Calculated properties

Al1 C1 Ta1 Ti1 (P3̄m1, No. 164), Zn dopant on an Al site (ZnAl), 1 in 8 by PET-MAD-S 1.6 (machine-learned potential) -> substitution energy 0.58 eV
Mg3 Se6 Te2 Zn5 (P1, No. 1) by DFT (LDA) -> formation energy per atom -0.77 eV/atom
Mo2 Ta2 W1 (Fmmm, No. 69) by DFT-PBEsol -> electronic density of states near the Fermi level (within about 0.2 eV) 0.542 states/eV per atom
beta′-ZnAg (Pm3̄m, No. 221), neutral interstitial B atom (Bᵢ), 32-atom cell, Ag-rich by DFT (r2SCAN) (remark: doubtful: it includes the strain energy of another functional's geometry) -> formation energy 2.37 eV
copper, (110) surface plane, 5.1 Å film by revPBE (remark: doubtful) -> electronic density of states near the Fermi level (within about 0.2 eV) 0.381 states/eV per atom
As1 K1 Mg1 (P4/nmm, No. 129), (100) surface plane, 11.4 Å film by DFT-PBE -> ionisation energy 3.63 eV
S1 Se1 W1 (R3m, No. 160), 2D slab, 4 layers by DFT (r2SCAN) (remark: doubtful) -> ionisation energy 5.81 eV
GeSi2N4 (P21/m), neutral Si vacancy (site 1 of 2), 28-atom cell, from the pure elements by MACE-MPA-0 (machine-learned potential) -> formation energy 11.48 eV
zinc oxide by DFT-PBE (remark: doubtful: it includes the strain energy of another functional's geometry) -> formation energy per atom -1.41 eV/atom [experimental value: formation enthalpy -350.5 kJ/mol (hexagonal, 298 K)]
rocksalt zirconium carbide, (001) surface plane, 9.4 Å film by WC (remark: doubtful: it includes the strain energy of another functional's geometry) -> surface formation energy 1.86 J m-2 [experimental value: ZrC (Fm-3m): mean surface energy 0.9 J/m²]
Mg1 O2 Zn1 (R3̄m, No. 166), (112̄0) surface plane, 9.0 Å film by PBEsol+U -> ionisation energy 4.98 eV
Co1 Ge2 Pd1 (P2₁, No. 4), (100) surface plane, 14.3 Å film by DFT-PBE (remark: doubtful: it includes the strain energy of another functional's geometry) -> surface formation energy 0.69 J m-2
Al1 N3 Sc1 Y1 (Imm2, No. 44) by DFT-PBEsol -> average volume per atom 11.5 Å^3/atom
Cd2 Mg1 S4 Zn1 (P3m1, No. 156), neutral Zn vacancy (VZn), under +0.5% of biaxial strain in the (0001) plane, 32-atom cell, from the pure elements by DFT-PBEsol -> formation energy 4.03 eV
w-boron nitride, Si dopant on a B site (SiB), 1 in 18 by DFT-PBEsol -> unit cell dimension a 2.564 angstrom, unit cell dimension c 4.260 angstrom, mean dopant-site bond length (CN = 4) 1.706 angstrom, volume change per atom 3.060 %
Zn2AsI (P3m1), (11-20) surface, 8.3 Å film by DFT-PBEsol -> surface formation energy 0.26 J m-2
yttrium sesquichloride (C2/m, No. 12) by HSE06@PBE -> calculated minimum direct band gap 1.379 eV [experimental value: optical gap 1.14 eV (at room temperature, from optical reflectance, on a pressed powder)]
calcium disilicide, (112̄0)-oriented film, about 10 Å thick, with La for the outermost Ca by DFT-PBEsol -> E_vac − E_F 3.78 eV
GeHf5N8 (Pm), neutral Hf vacancy (site 3 of 5), 28-atom cell, from the pure elements by PET-OMat-S (machine-learned potential) -> formation energy 9.26 eV
fcc cobalt, (111) surface plane, 6.1 Å film by DFT-PBE -> mean distance to the closest neighbouring atom 2.459 angstrom, height difference between the highest and lowest nuclei in the film 3.995 angstrom, shortest interatomic distance d_min 2.459 angstrom
Ge5 Si3 (P4̄3m, No. 215) by GFN1-xTB (tight binding) -> shear sound speed (polycrystalline) 3.084 km/s, θ_D^el 357.7 K
rocksalt magnesium sulfide, Sb dopant on a S site (SbS), 1 in 27 by hybrid DFT (HSE06) -> total spin moment per cell 1 μ_B, largest single-site spin moment (m_max) 0.308 μ_B
In2 N5 Sc3 (I4/mmm, No. 139) by DFT-PBEsol -> single-crystal elastic constant C13 124.7 GPa, single-crystal elastic constant C33 325.8 GPa, single-crystal elastic constant C44 133.8 GPa, Poisson's ratio from the Hill-averaged bulk and shear moduli 0.235, polycrystalline P-wave velocity 7.742 km/s, shear sound speed (polycrystalline) 4.558 km/s
tin disulfide, neutral antisite Sn on the S sublattice (SnS) in a sheet, 36-atom cell by AM05 -> calculated largest energy gap near the Fermi level 0.331 eV, calculated energy gap between occupied and unoccupied states 0.133 eV